First-principles data

## Sr5N2S2 (space group C2/m), (010) surface, 4.9 Å film
LDA results
electron affinity: 1.73 eV

## ordered Mg0.2Cd0.8Te (space group #160), (11-20) surface plane, 6.9 Å slab
PBEsol results
electron affinity: 3.66 eV

## LiRhS2 (space group #164), (10-10) surface plane, 9.3 Å slab
HSE06 results
electron affinity: 5.17 eV

## Ga2O3 (space group Pbcn), (100) surface, 7.4 Å film
PBEsol results
electron affinity: 4.13 eV
expt.: Ga2O3 (C2/m): electron affinity 4 eV (single crystal, (100) face, photoemission spectroscopy)

## MgZn2Te3 (space group #20), (110) surface plane, 17.7 Å slab
HSE06 results
electron affinity: 3.55 eV

## BeCd4Te5 (space group Imm2), (100) surface, 8.9 Å film
PBEsol results
electron affinity: 3.67 eV

## UPO4Cl (space group #63), (001) surface plane, 3.5 Å slab
PBEsol+SOC results
electron affinity: 4.82 eV

## thallium astatide (space group #225), (001) surface plane, 3.5 Å slab
r2SCAN+rVV10+SOC results
electron affinity: 3.17 eV

## Ba3Lu2O6 (space group #139), (101) surface plane, 12.6 Å slab
HISS+SOC results
electron affinity: 0.98 eV

## Sr2CdSb2 (space group #36), (100) surface plane, 7.1 Å slab
r2SCAN results
electron affinity: 3.33 eV

## NaH2I (space group #11), two-dimensional structure, 3-layer slab
LDA results
electron affinity: 2.03 eV

## Cd4ZnS4Se (space group #160), (11-20) surface plane, 4.1 Å slab
r2SCAN results
electron affinity: 3.66 eV

## Ag2ClBr (space group Fmm2), (010) surface, 11.8 Å film
MGGAC results
electron affinity: 4.02 eV

## InGa2Al2P5 (space group #8), (010) surface plane, 7.8 Å slab
HISS results
electron affinity: 3.95 eV

## Ga3NPAs (space group #44), (010) surface plane, 5.5 Å slab
HSE06 results
electron affinity: 4.42 eV

## SrPb2Te3 (space group #164), (11-20) surface plane, 9.2 Å slab
PBEsol results
electron affinity: 3.22 eV

## CsO3Br (space group R3m), (11-20) surface, 16.1 Å film
r2SCAN+D4 results
electron affinity: 2.23 eV

## ordered InTe0.5S0.5 (space group #31), (110) surface plane, 6.3 Å slab
r2SCAN results
electron affinity: 3.49 eV

## NaBeP (space group P4/nmm), (100) surface, 11.2 Å film
r2SCAN results
electron affinity: 2.00 eV

## Rb2N3I (space group #127), (100) surface plane, 9.3 Å slab
r2SCAN results
electron affinity: 0.95 eV

## Sr2CN2F2 (space group #164), (11-20) surface plane, 6.0 Å slab
GAM results
electron affinity: 1.25 eV

## SrAuBi (space group #216), (110) surface plane, 7.5 Å slab
BEEF-vdW results
electron affinity: 3.75 eV

## CuInO3 (space group #160), (11-20) surface plane, 8.5 Å slab
r2SCAN+D4 results
remark: doubtful: the cells may differ in a second way, such as a distortion that only some of them made, so their differences needn't come from the stated change
electron affinity: 5.65 eV

## MoZnInF6 (space group P312), (11-20) surface, 11.0 Å film
N12 results
electron affinity: 3.50 eV

## Na3Ba3As2Bi (space group #189), (10-10) surface plane, 7.1 Å slab
PBEsol results
electron affinity: 2.10 eV

## ZrTi2Sn2Se10 (space group #12), two-dimensional structure, 2-layer slab
r2SCAN results
electron affinity: 5.48 eV

## Hf4SSe6Te (space group #8), two-dimensional structure, 1 monolayer
optB88-vdW results
remark: doubtful
electron affinity: 5.09 eV

## Cs2NbBr2I4 (space group #12), (110) surface plane, 13.6 Å slab
TASK results
electron affinity: 3.60 eV

## Sr6S5Se (space group #12), (010) surface plane, 12.7 Å slab
v2-sregTM results
electron affinity: 1.92 eV

## wurtzite aluminum phosphide (space group #186), (11-20) surface plane, 15.4 Å slab
r2SCAN results
electron affinity: 3.70 eV

## Al3BNP3 (space group #8), (010) surface plane, 5.2 Å slab
r2SCAN results
electron affinity: 4.92 eV

## LaBiO2Te (space group #107), (100) surface plane, 4.0 Å slab
PBEsol results
electron affinity: 2.93 eV